When the (110) Mg2 Te3 Zn1 surface in #36 is calculated with r²SCAN+rVV10, the surface energy σ is 0.40 J m-2.
We ran r²SCAN+rVV10 on Ba1 O3 Zn2 in #71 and found that its net spin moment is 0.00 μB per atom.
We ran DFT (r2SCAN) on Mg5ZnO6 in C2/m and found that its largest principal value of the r2SCAN BTE lattice thermal conductivity tensor at 300 K is 19.31 W m-1 K-1.
When Ho3 N1 Tl1 in #221 is calculated with DFT (r2SCAN), the bulk modulus K is 99 GPa.
When the (210) luzonite-type InGa₃N₄ surface is calculated with DFT (r2SCAN) (remark: may be polar), the surface energy σ is 2.26 J m-2.
When the (110) Sn3 Te4 Tl1 surface in #65 is calculated with r²SCAN+rVV10, the surface energy σ is 0.37 J m-2.
When the (112) Ca2 Ga2 H2 O8 Si1 surface in #121 is calculated with r²SCAN+rVV10, the surface energy σ is 1.40 J m-2.
We ran r²SCAN+U on 4H-strontium manganese trioxide and found that its bulk modulus K is 140 GPa. In the lab, SrMnO3 (P63/mmc) shows a bulk modulus of 115.6 GPa (4-layer polytype, powder, synchrotron XRD in diamond anvil cell).
When Ca5 Si7 in #63 is calculated with vdW-DF-cx, the formation energy per atom is -0.50 eV atom⁻¹.
We ran revTPSS on La4Sb2Te in I-42d and found that its volume is 31.9 Å3/atom.
We ran DFT (r2SCAN) on the (121) surface plane of La₂CoMnO₆ (lanthanum cobalt manganese oxide) in #12 and found that its surface energy σ is 1.35 J m-2.
When As1 Au3 Sr2 in #69 (wavelength: 1550, thickness: 10) is calculated with PBEsol, for the best-conducting or the mean polarisation (remark: above a zero of ε1 at 0.73 eV that is too damped to count), the lowest plasmon energy for the electric field along the most conductive direction or averaged over directions is 11.67 eV.
We ran r²SCAN with spin-orbit coupling on Cd2 O3 Zn1 in #44 and found that its CBM spin splitting (r2SCAN) is 0.000 meV, its CBM k-linear spin-splitting strength (r2SCAN+SOC) is 0.10 eV Å, its proportion of Rashba-type spin texture at the CB edge calculated with r²SCAN is 87 %, its fraction of the CBM spin texture along a single axis (r2SCAN) is 83 %, its overall single-axis fraction of the CBM spin texture (r2SCAN) is 83 % and its valence-band-edge valley splitting calculated with r²SCAN is 0.000 meV.
We ran DFT (r2SCAN) on CrSbO₄ (chromium antimonate) in #109 and found that its formation energy per atom is -1.96 eV atom⁻¹.
When Sc6 Se1 Te2 in #12 is calculated with r²SCAN, from the optical spectrum, the plasma frequency of the Drude term is 2.16 eV.
When Se4 Sn3 Sr1 in #6 is calculated with HSEsol, the formation energy per atom is -0.88 eV atom⁻¹.